{"compound": "La₂PdCuGe₂", "space_group": "No. 187", "method": "r2SCAN+SOC", "volume per atom [Å³ per atom]": 22.7}
{"compound": "Ni2Al2Se5", "space_group": "P-3m1", "method": "rVV10", "remark": "not the ground state; doubtful", "volume per atom [Å³ per atom]": 21.3}
{"compound": "RbNdO₂", "space_group": "No. 166", "method": "PBEsol", "volume per atom [Å³ per atom]": 17.9, "measured": "volume 18.70 Å³/atom (diffraction)"}
{"compound": "Zr6RuTe2", "space_group": "P-62m", "method": "HSE06", "volume per atom [Å³ per atom]": 21.4}
{"compound": "Sr₄IrS₆", "space_group": "No. 167", "method": "AM05", "volume per atom [Å³ per atom]": 23.2}
{"compound": "BaCdS₂O₈", "space_group": "No. 2", "method": "r2SCAN", "volume per atom [Å³ per atom]": 13.5}
{"compound": "La₄As₂SbP", "space_group": "No. 123", "method": "PBEsol", "volume per atom [Å³ per atom]": 29.4}
{"compound": "Y₂Co₂Sn", "space_group": "No. 10", "method": "PBEsol", "volume per atom [Å³ per atom]": 19.6}
{"compound": "Re3Ru", "space_group": "Imm2", "method": "PBEsol", "volume per atom [Å³ per atom]": 14.2}
{"compound": "Li₂Cu₂TiS₄", "space_group": "No. 121", "method": "PBEsol", "volume per atom [Å³ per atom]": 18.4}
{"compound": "Zn₄Te₃Se", "space_group": "No. 166", "method": "r2SCAN+D3(BJ)", "volume per atom [Å³ per atom]": 26.8}
{"compound": "Fe₂Ni", "space_group": "No. 62", "method": "PET-OMat-S (machine-learned potential)", "volume per atom [Å³ per atom]": 11.4}
{"compound": "SnPS₃", "space_group": "No. 148", "method": "rev-vdW-DF2", "volume per atom [Å³ per atom]": 24.0, "measured": "SnPS3 (P21/c): volume 22.66 Å³/atom (diffraction)"}
{"compound": "Cs₃KIn₆", "space_group": "No. 119", "method": "PBEsol", "volume per atom [Å³ per atom]": 38.2}
{"compound": "SrRh2Sn2", "space_group": "I4/mmm", "method": "r2SCAN", "volume per atom [Å³ per atom]": 22.7}
{"compound": "Zr₃CoGe₂", "space_group": "No. 62", "method": "PBEsol", "volume per atom [Å³ per atom]": 17.8}
{"compound": "Zr₂Mo₃Ir", "space_group": "No. 194", "method": "PBEsol", "volume per atom [Å³ per atom]": 17.4}
{"compound": "Sn₂Ge₂S₃Se₅", "space_group": "No. 6", "method": "r2SCAN+rVV10", "volume per atom [Å³ per atom]": 23.6}
{"compound": "TbPd₂Ge₂", "space_group": "No. 139", "method": "PET-OMat-S (machine-learned potential)", "volume per atom [Å³ per atom]": 18.6}
{"compound": "Pb2MgGeS4", "space_group": "Pmm2", "method": "PBEsol", "volume per atom [Å³ per atom]": 22.0}
{"compound": "Mo2WPt6CuNi2", "space_group": "Cmmm", "method": "PBEsol", "volume per atom [Å³ per atom]": 14.0}
{"compound": "Ni2HfGe2", "space_group": "I4/mmm", "method": "SevenNet-0 (machine-learned potential)", "volume per atom [Å³ per atom]": 14.8}
{"compound": "VW₂", "space_group": "No. 139", "method": "LDA", "volume per atom [Å³ per atom]": 14.5}
{"compound": "TiV₃O₈", "space_group": "No. 21", "method": "PBEsol", "volume per atom [Å³ per atom]": 10.8}